Calculated properties

According to HSE06, Gd3Ga5O12 garnet has a theoretical Eg (direct) of 5.17 eV. Experiment gives it a band gap of 5.66 eV (single crystal, spectroscopic ellipsometry and transmittance).
At the r2SCAN+U level, NiAl3O4(OH)4 in P21 shows a density of 3.79 g/cm3 and a decomposition energy ΔEd (compound minus competing phases) of 15 meV per atom.
According to r2SCAN, Hf5C2 in Cm has a ΔEf of -0.65 eV/atom.
According to rev-vdW-DF2, Nb3TeI6Br in P3m1 has a ΔEf of -0.59 eV/atom.
At the r2SCAN level, ThCo2 in I41/amd shows a volume of 18.6 Å3/atom.
At the r2SCAN level, thulium sesquisulfide in P63/mcm shows a modulus of elasticity in shear of 30 GPa and an E of 64 GPa.
According to r2SCAN, akimotoite (magnesium metasilicate) has a density of 3.81 g/cm3, a decomposition energy ΔEd (compound minus competing phases) of 111 meV per atom and a cohesive energy of 5.92 eV/atom. In the lab, it shows a density of 3.81 g/cm³ (ilmenite type, from unit cell).
At the r2SCAN level, Ga2ReN3 in P63/mmc shows a ΔEf of -0.11 eV/atom.